{"compound": "silver metasilicate", "space_group": "P212121", "system": "+1.5% equibiaxial strain in (001)", "method": "TASK", "theoretical band gap [eV]": 1.64}
{"compound": "rubidium lithium nickel fluoride Rb2LiNiF6", "space_group": "Fm-3m", "system": "in the ferromagnetic phase", "method": "PBEsol", "theoretical band gap [eV]": 0.00}
{"compound": "Ba5Bi2OSe", "space_group": "P4/mmm", "system": "in the Ba5Bi2OTe lattice", "method": "M06-SX", "theoretical band gap [eV]": 0.98}
{"compound": "barium tetragermanate", "space_group": "P321", "system": "+1.6% equibiaxial strain in (11-20)", "method": "HSE03", "theoretical band gap [eV]": 4.83}
{"compound": "ZrSnSSe3", "space_group": "Cm", "system": "-0.8% equibiaxial strain in (100)", "method": "HISS", "remark": "doubtful", "theoretical band gap [eV]": 0.61}
{"compound": "C10H16N4O4", "space_group": "P21/c", "method": "r²SCAN", "theoretical band gap [eV]": 3.40}
{"compound": "MgCdC2O6", "space_group": "R-3", "system": "in the MgFeC2O6 lattice", "method": "B3PW91", "theoretical band gap [eV]": 6.42}
{"compound": "Ag-Cu-Ni-Sn compound AgCuNiSn", "space_group": "Pmmm", "system": "in the AgCuPdSn lattice", "method": "r²SCAN", "theoretical band gap [eV]": 0.00}
{"compound": "C3Cl6", "space_group": "P-1", "method": "sX-LDA", "theoretical band gap [eV]": 4.09}
{"compound": "CoPdFe6Pt2Ni6", "space_group": "Cm", "method": "HISS", "theoretical band gap [eV]": 0.00}
{"compound": "CdZn3O4", "space_group": "R-3m", "system": "-2% biaxial strain in the (0001) plane", "method": "LDA (VWN)", "theoretical band gap [eV]": 0.34, "experiment": "CdZn3O4 (alloy, P63mc): band gap 2.46 eV (film, near-band-edge luminescence)"}
{"compound": "KNa2Au3AsP", "space_group": "Cm", "system": "R3m-ordered", "method": "r²SCAN", "theoretical band gap [eV]": 0.38}